Formula; Space group; System; measured; Method; Remark; Result
Co2HfSi2; I4/mmm; -; -; PET-OMat-S (machine-learned potential); -; ΔE_f -0.75 eV per atom
LiGaSe2; P-4m2; -; LiGaSe2 (Pna21): density 4.24 g/cm³ (single crystal, calculated from X-ray cell); r²SCAN; -; "unit-cell parameter a 3.908 angstrom; lattice constant c 6.022 angstrom; density 4.236 g cm⁻³; mean distance to the closest neighbouring atom 2.447 angstrom"
Ga5B2As4Sb3; R3m; -; -; SevenNet-l3i5 (machine-learned potential); -; bulk modulus B_0 64 GPa
MgZn2SSe2; I-4m2; -; -; GGA-PBEsol; -; V/N 22.4 Å3/atom
Ir2PtNi; I-4m2; lattice parameters set to Ir2CoNi values; -; r2SCAN+rVV10; -; total magnetic moment per atom 0.11 μB/atom
CaMnCr4Se8; F-43m; -; -; PET-OMat-S (machine-learned potential); -; wavenumber of the lowest-lying optical phonon at the Brillouin zone centre (negative if imaginary) 74.41 cm-1
Ti2InN; R-3m; -; -; MS2; doubtful: it includes the strain energy of another functional's geometry; ΔE_f -1.12 eV per atom
MgAs4; P2_1/c; -; MgAs4 (P41212): volume 22.91 Å³/atom (diffraction); BEEF-vdW; -; V/N 24.4 Å3/atom
La2Ge2S; R-3m; -; -; GAM; -; V/N 25.6 Å3/atom
Al3GaPNAs2; Amm2; -; -; PET-OMAD-S (machine-learned potential); -; V/N 18.9 Å3/atom
BaSrAg2Zn2; P-3m1; -; -; r²SCAN; -; "ħω_p (directional average) 4.519 eV; basal-plane Drude plasma energy ħω_p 5.159 eV; c-axis Drude plasma frequency 2.838 eV; bulk resistivity × MFP, directional mean 18.15 10⁻¹⁶ Ω m²; ρ_0λ within the basal plane 14.59 10⁻¹⁶ Ω m²; ρ_0λ along c 35.45 10⁻¹⁶ Ω m²"
LiYNiSi; F-43m; lattice parameters set to LiYPdSi values; -; LDA; -; total magnetic moment per atom 0.00 μB/atom
NaSc2NbO6; R3; -; -; GGA-PBEsol; -; Debye temperature from elastic constants 560.5 K
ordered Y2Hf0.5Zr0.5N3; C2/m; -; -; r²SCAN; -; "density 7.266 g cm⁻³; mean distance to the closest neighbouring atom 2.326 angstrom; unit-cell parameter a 5.829 angstrom; lattice constant b 10.14 angstrom; lattice constant c 5.829 angstrom; β (conventional cell) 109.8 degrees"
SnPbGe3Si3; Pm; -; -; LDA; -; ΔE_f 0.15 eV per atom
ordered Cs0.5K0.25Rb0.25CaSb; I4mm; -; -; r²SCAN; -; "wavenumber of the lowest-lying optical phonon at the Brillouin zone centre (negative if imaginary) 37.65 cm-1; one-third of the trace of the high-frequency dielectric tensor 5.504; polarization-averaged long-wavelength refractive index 2.346"